Simulation summary

r2SCAN meta-GGA run on titanium niobium gallium carbide (TiNb₃Ga₂C₂) (P3m1, #156) finished: high-energy cut-off of the phonon spectrum = 81 meV
r2SCAN meta-GGA run on β-Bi₂O₃ finished: specific heat at constant volume at 298 K = 0.228 J/g·K
r2SCAN+rVV10 run on barium tantalum arsenide (Ba₂TaAs₃) (Cmcm, #63), calculated at 600 K (remark: metallic, and in good metals electrons carry most of the heat; the lattice part leaves out scattering by electrons, so may be too high) finished: phonon thermal conductivity in the a direction inside one 100 nm grain = 0.88 W/(m K), lattice thermal conductivity along the b axis within a single 100 nm grain = 0.86 W/(m K), c-axis lattice thermal conductivity of a single 100 nm grain = 1.4 W/(m K)
r2SCAN meta-GGA run on barium silver tungsten oxide (BaAgW₂O₈) (P-1, #2) (remark: without LO-TO splitting) finished: ω_max(Γ) = 920 cm⁻¹
r2SCAN meta-GGA run on calcium copper zinc arsenide (Ca₂CuZn₂As₃) (P6₃/mmc, #194) finished: one-dimensional rms displacement of Ca atoms at 298 K = 0.096 Å, one-dimensional rms displacement of Cu atoms at 298 K = 0.098 Å, one-dimensional rms displacement of Zn atoms at 298 K = 0.105 Å, one-dimensional rms displacement of As atoms at 298 K = 0.087 Å
r2SCAN and HSE06 run on strontium manganese arsenide (SrMn₂As₂) (I4/mmm, #139) finished: electronic dielectric constant = 10.2, ionic dielectric constant ε_ion = 11.4, n = 3.19, birefringence Δn = 0.013, electronic zero-frequency reflectivity R(0) = 0.273, α_e = 19.6 Å³ per formula unit
r2SCAN + spin-orbit coupling run on SnGe₃Te₄ (Pmn2₁, #31) (remark: The undoped crystal's own electrons and holes change the coefficient by 10 μV/K or more up to 10¹⁸ per cm³ at 600 K and up to 10¹⁹ at 900 K, and the second set's often at heavier doping and lower temperature too. Those values hang on the gap, and on giving electrons and holes the same relaxation time. r2SCAN usually makes a gap too narrow. HSE06 gives these bands a gap of 0.64 eV) finished: conductivity-to-relaxation-time ratio (undoped, c direction, 300 K) = 6.9e-05 ×10¹⁸ per Ω m s, conductivity-to-relaxation-time ratio (undoped, c direction, 600 K) = 0.030 ×10¹⁸ per Ω m s, conductivity-to-relaxation-time ratio (undoped, c direction, 900 K) = 0.37 ×10¹⁸ per Ω m s
r2SCAN meta-GGA run on lithium gallium tungsten oxide (LiGaW₂O₈) (P2/c, #13) finished: vib. free energy (50 K) = 74 meV/atom, vib. free energy (100 K) = 73 meV/atom, vib. free energy (200 K) = 65 meV/atom, vib. free energy (298 K) = 50 meV/atom, vib. free energy (600 K) = -30 meV/atom, vib. free energy (1000 K) = -190 meV/atom
r2SCAN meta-GGA run on NiBe (Pm-3m) finished: maximum phonon frequency = 522 cm⁻¹, phonon band center = 354 cm⁻¹, first-moment Debye temperature = 679 K, max. phononic bandgap width = 213 cm⁻¹, phonon zero-point energy E_ZP = 65.8 meV/atom, specific heat at constant volume at 298 K = 0.569 J/g·K
r2SCAN meta-GGA run on praseodymium osmium boride (PrOs₂B₂) (Fddd, #70) finished: root-mean-square displacement of boron atoms along a at 298 K = 0.088 Å, √⟨u_b²⟩ of B at 298 K = 0.074 Å, root mean square atomic displacement (B, ∥ c, 298 K) = 0.080 Å
HSE06 hybrid DFT run on Cu2GeF6 (P42/mnm) finished: electronic dielectric constant = 2.50, n = 1.58, birefringence Δn = 0.011, electronic zero-frequency reflectivity R(0) = 0.051, α_e = 8.89 Å³ per formula unit
r2SCAN meta-GGA run on Ca₂CuNSe (P4/mmm, #123) finished: mean longitudinal optical phonon energy = 38 meV
r2SCAN meta-GGA run on Rb2LiVO4 (Cmc21) finished: total (electronic + ionic) dielectric constant = 7.4
r2SCAN meta-GGA run on Ba4AgAuO6 (Cmcm), at 600 K finished: lattice thermal conductivity along the a axis = 1.7 W/(m K), κ_lat (b axis) = 1.4 W/(m K), LTC along the c-axis = 1.3 W/(m K)
r2SCAN+U run on MnTiGeO₆ (P4₂nm, #102), calculated at 600 K finished: κ_ph = 8.4 W/(m K), κ_lat without phonon-isotope scattering = 8.5 W/(m K), κ_L at 100 nm grain size = 6.4 W/(m K), lattice thermal diffusivity (D_lat) = 2.2 mm²/s, isochoric heat capacity Cv = 3.87 MJ/(m³ K), heat-capacity-weighted anharmonic linewidth (% of frequency) = 3.3
r2SCAN + spin-orbit coupling run on barium indium phosphide (BaIn₂P₂) (P2₁/m, #11), hole-type charge carriers (remark: The undoped crystal's own electrons and holes change the coefficient by 10 μV/K or more up to 10¹⁹ per cm³ at 900 K, and the second set's often at heavier doping and lower temperature too. Those values hang on the gap, and on giving electrons and holes the same relaxation time. r2SCAN usually makes a gap too narrow. HSE06 gives these bands a gap of 0.96 eV) finished: thermopower at 300 K for a doping level of 1e+18 cm⁻³ = 474 uV/K, thermopower at 300 K for a doping level of 1e+19 cm⁻³ = 279 uV/K, thermopower at 300 K for a doping level of 1e+20 cm⁻³ = 113 uV/K, thermopower at 300 K for a doping level of 1e+21 cm⁻³ = 24 uV/K
r2SCAN+U run on NiCrO(PO4) (C2/c), at 300 K finished: lattice thermal conductivity along the a axis = 15 W/(m K), κ_lat (b axis) = 15 W/(m K), LTC along the c-axis = 11 W/(m K)
r2SCAN + spin-orbit coupling run on orthorhombic Ba2SiO4 (Pnma), electrons finished: peak τ-scaled power factor σS²/τ at 300 K = 5.2 ×10¹⁰ W/(m K² s), peak τ-scaled power factor σS²/τ at 600 K = 20 ×10¹⁰ W/(m K² s), peak τ-scaled power factor σS²/τ at 900 K = 36 ×10¹⁰ W/(m K² s)
HSE06 hybrid DFT run on CrTiO3 (P1) finished: electronic dielectric constant = 5.96, n = 2.44, birefringence Δn = 0.146, electronic zero-frequency reflectivity R(0) = 0.175, α_e = 7.62 Å³ per formula unit
r2SCAN meta-GGA run on cubic spinel ZnIn₂S₄ finished: electronic dielectric constant = 6.51, ionic dielectric constant ε_ion = 6.44, n = 2.55, birefringence Δn = 0.000, electronic zero-frequency reflectivity R(0) = 0.191, α_e = 23.3 Å³ per formula unit [measured: ZnIn2S4 (R3m): refractive index = 2.5 (single crystal, at 480 nm, interference fringes at 10 micrometre wavelength); ZnIn2S4 (layered): electronic permittivity = 6 (in the basal plane, 300 K, infrared)]
r2SCAN + spin-orbit coupling run on CaB12H12 (C2/c), holes (remark: The holes are so heavy that they may hop rather than move in bands, which the calculation assumes) finished: thermopower at 300 K for a doping level of 1e+18 cm⁻³ = 730 uV/K, thermopower at 300 K for a doping level of 1e+19 cm⁻³ = 532 uV/K, thermopower at 300 K for a doping level of 1e+20 cm⁻³ = 335 uV/K, thermopower at 300 K for a doping level of 1e+21 cm⁻³ = 148 uV/K
r2SCAN+rVV10 and HSE06 run on SrCaMnSe3 (Cmcm) finished: largest ω_LO among the polar modes = 269 cm⁻¹
r2SCAN and r2SCAN+rVV10 run on Bi6GeTe10 (R-3m) finished: electronic dielectric constant = 26.3, n = 5.13, birefringence Δn = 1.017, electronic zero-frequency reflectivity R(0) = 0.454, α_e = 123 Å³ per formula unit, largest ω_LO among the polar modes = 152 cm⁻¹
r2SCAN+U run on quadruple perovskite SmCu₃Fe₄O₁₂ finished: one-dimensional rms displacement of Sm atoms at 0 K = 0.033 Å, one-dimensional rms displacement of Cu atoms at 0 K = 0.036 Å, one-dimensional rms displacement of Fe atoms at 0 K = 0.038 Å, one-dimensional rms displacement of O atoms at 0 K = 0.053 Å